First-principles data

Ca<sub>2</sub>PbBr<sub>6</sub> (space group P-31m, #162) / DFT-r2SCAN / mean atomic volume 34.2 Å3/atom
ZrNbO4 (space group C2/m) / r2SCAN+D3(BJ) / mean atomic volume 13.9 Å3/atom
NiAg<sub>2</sub>CuIr<sub>3</sub> (space group Cm, #8) / MACE-MPA-0 (machine-learned potential) / mean atomic volume 14.4 Å3/atom
TiCuAg<sub>3</sub>Al (space group Amm2, #38) / EAM (force field) / mean atomic volume 16.8 Å3/atom
Nb<sub>2</sub>Ni (space group I4/mcm, #140) / SevenNet-0 (machine-learned potential) / mean atomic volume 15.9 Å3/atom
BaZnAlSi<sub>2</sub> (space group I-4m2, #119) / DFT-r2SCAN / mean atomic volume 20.9 Å3/atom
Ta5Nb6Pd (space group Immm) / DFT-r2SCAN / mean atomic volume 17.7 Å3/atom
Zr6CO2 (space group P-31m) / vdW-DF2 / mean atomic volume 17.4 Å3/atom
HfZrSiGeO8 (space group I-4m2) / SevenNet-0 (machine-learned potential) / mean atomic volume 11.6 Å3/atom
Sc2GeO5 (space group I41/amd) / DFT-r2SCAN / mean atomic volume 13.3 Å3/atom [lab value: Sc2GeO5 (C2/c): volume = 12.69 Å³/atom (diffraction)]
Pd<sub>2</sub>Ni (space group C2/m, #12) / DFT-PBEsol / mean atomic volume 13.3 Å3/atom
LiSr4TaNb2O12 (space group I4/mmm) / mBEEF / mean atomic volume 13.1 Å3/atom
CoAsS (space group Pca2<sub>1</sub>, #29) / MACE-MPA-0 (machine-learned potential) / mean atomic volume 14.7 Å3/atom [lab value: volume = 14.49 Å³/atom (diffraction)]
MgAg<sub>2</sub>Zn (space group P4/mmm, #123) / SG4 / mean atomic volume 16.3 Å3/atom [lab value: MgAg2Zn (Fm-3m): volume = 16.78 Å³/atom (diffraction)]
Cd<sub>2</sub>HgS<sub>3</sub> (space group Cmc2<sub>1</sub>, #36) / Stillinger-Weber (force field) / mean atomic volume 24.9 Å3/atom
Na<sub>2</sub>Cu<sub>2</sub>CrTe<sub>4</sub> (space group C2/m, #12) / MACE-MPA-0 (machine-learned potential) / mean atomic volume 25.0 Å3/atom